DFT results

rock-salt YTe [Fm-3m] by PET-MAD-S 1.6 (machine-learned potential) -> compression modulus 61 GPa [expt.: bulk modulus = 67 GPa (powder, high-pressure energy-dispersive XRD)]
SnSi3O8 [P1] by PBE0@PBE -> calculated Eg (direct) 6.530 eV
Zn2GaSc3O8 [Cm] by PBE -> mean distance between the Sc site and its first-shell neighbors 2.129 Å
Fe5Co6Pt2Ni [P4mm] by optB88-vdW -> magnetic moment per atom 1.77 μB/atom
Cd3SSe2 [P-3m1] by PBE -> volume 22.7 Å³/atom
Mg6PAs3 [R-3m] by PBE -> volume 24.0 Å³/atom
Ga7P4As3 [R3], (0001)-plane biaxial strain: +1% by GFN1-xTB (tight binding) -> strain energy 1.838 meV atom⁻¹, mean in-plane stress σ∥ (positive = tensile) 1.290 GPa
1T-ZrSe2 by rev-vdW-DF2 -> compression modulus 33 GPa
In [Im-3m] by PBE -> volume 27.7 Å³/atom [expt.: In (I4/mmm): volume = 26.14 Å³/atom (diffraction)]
InAlSb2 [Cm], under uniaxial strain of +2% in the [010] direction, other dimensions fixed by PBEsol -> mean distance to the closest neighbouring atom 2.892 Å, shortest Sb–neighbor distance in the first coordination shell 2.828 Å, maximum first-shell Sb–neighbour separation r_max 3.097 Å
Na2MnO3 [C2/m] by PET-OMat-S (machine-learned potential) (remark: not the ground state) -> volume 10.9 Å³/atom
TiWCu6 [Pmm2] by r2SCAN -> volume 12.6 Å³/atom
Ti2GeSi3 [C222], +3.6% [010]/[001] shear strain by LAK -> DOS near EF (about ±0.4 eV) 0.336 states/eV per atom, strain energy 4.930 meV atom⁻¹, shear component of the stress tensor 2.978 GPa
Ga4As3P [P-43m] by PBEsol -> compression modulus 72 GPa
ZnSnN2 [P-6m2] by optB88-vdW -> ΔHf 0.63 eV per atom
Pt2Ge [P63/mmc], at 5 GPa by PBEsol -> a-axis lattice constant 4.203 Å, unit-cell edge length c 5.846 Å, theoretical density 17.19 g/cm^3, mean distance to the closest neighbouring atom 2.562 Å, shortest Ge–neighbor distance in the first coordination shell 2.426 Å, maximum first-shell Ge–neighbour separation r_max 2.426 Å
Cu [Fm-3m] by WC -> DOS near EF (about ±0.2 eV) 0.299 states/eV per atom, average electron speed at the Fermi level 10.87 10⁵ m/s
gamma-TiH [P4_2/mmc], P = 10 GPa by LDA -> a-axis lattice constant 2.810 Å, unit-cell edge length c 4.482 Å, theoretical density 4.587 g/cm^3, mean distance to the closest neighbouring atom 1.797 Å, shortest Ti–neighbor distance in the first coordination shell 1.797 Å, maximum first-shell Ti–neighbour separation r_max 1.797 Å
CuPt-ordered In2PAs [R3m], (0001)-plane biaxial strain: +1% by PBEsol -> perpendicular strain ε⊥ along the (0001) normal -0.610 %
HfO2 [P42/nmc] by GW (G₀W₀@PBE) -> calculated Eg (direct) 6.300 eV [expt.: HfO2 (phase not stated): smallest direct gap = 5.9 eV]
ReWSe4 [P-6m2] by PBE+D3(BJ) -> DOS near EF (about ±0.2 eV) 0.548 states/eV per atom, spin polarisation of the electronic states near the Fermi level 11.08 %, maximum local spin moment 0.324 μB
Al3B5N8 [Amm2], at 4 GPa by HSE06 -> calculated band gap 4.12 eV
Cu2AlGaO4 [P-3m1], at 3 GPa by PBEsol (remark: without LO-TO splitting) -> maximum zone-center phonon frequency (no LO-TO splitting) 791 1/cm
BaS [P6_3/mmc], ε_[1-100] = +1.6%, uniaxial by PET-OMat-S (machine-learned potential) -> volume 34.1 Å³/atom [expt.: unstrained BaS (Fm-3m): volume = 32.58 Å³/atom (diffraction)]
BaCr2As2 [I4/mmm] by r2SCAN -> DOS near EF (about ±0.2 eV) 0.628 states/eV per atom, maximum local spin moment 2.950 μB [expt.: ordered moment = 1.88 μB (ThCr2Si2 type tetragonal, for Cr, 2 K, powder neutron diffraction)]
Cr2O3 [R-3c], (0001)-plane biaxial strain: -1% by CHGNet 0.3.0 (machine-learned potential) -> volume 10.2 Å³/atom [expt.: unstrained Cr2O3 (R-3c): volume = 9.65 Å³/atom (diffraction)]
Mg3ZnS3Se [Pmm2], -2% biaxial strain in the (001) plane by PBEsol -> maximum first-shell S–neighbour separation r_max 2.447 Å, perpendicular strain ε⊥ along the (001) normal 2.725 %
InAl4P3As2 [R3m], +1.6% biaxial strain in the (0001) plane by PBE -> calculated Eg (direct) 1.563 eV
In5GaBi6 [P-4m2], -1.5% biaxial strain in the (100) plane by PET-OMAD-S (machine-learned potential) -> volume 28.1 Å³/atom
SrSiCS, atomically thin sheet by WC (remark: doubtful) -> DOS near EF (about ±0.2 eV) 0.480 states/eV per atom
NbMoN2 [Pmm2] by SevenNet-0 (machine-learned potential) -> lowest optical-branch frequency at the BZ center (negative for an imaginary mode) 124.9 1/cm
ScGe2GaTe5 [P3m1] by rVV10 -> volume 29.5 Å³/atom